Computed values

We ran r2SCAN+rVV10 on Mg2CoZn2Ag in C2/m and found that its volume is 15.5 Å³ per atom.

When InGa4P3As2 in I-4m2 is calculated with mBEEF, the volume is 22.4 Å³ per atom.

We ran GGA-PBEsol on La4SiSeS2 in P2/m and found that its volume is 26.4 Å³ per atom.

As measured, SrGeO3 (C2/c) at ambient pressure has a volume of 15.91 Å³/atom (293 K, diffraction). We ran r²SCAN on SrGeO3 in Pm-3m (at 10 GPa) and found that its volume is 10.5 Å³ per atom.

When Zr6Cr3Ir2Pd in Cmmm is calculated with HSE, the volume is 17.9 Å³ per atom.

When In2Al3AsBi4 in R3m is calculated with GGA-PBEsol, the volume is 32.3 Å³ per atom.

When MgCu2GeTe4 in I-42m is calculated with HSE, the volume is 28.6 Å³ per atom.

We ran r²SCAN on Ba2MgSe3 in Immm and found that its volume is 31.2 Å³ per atom.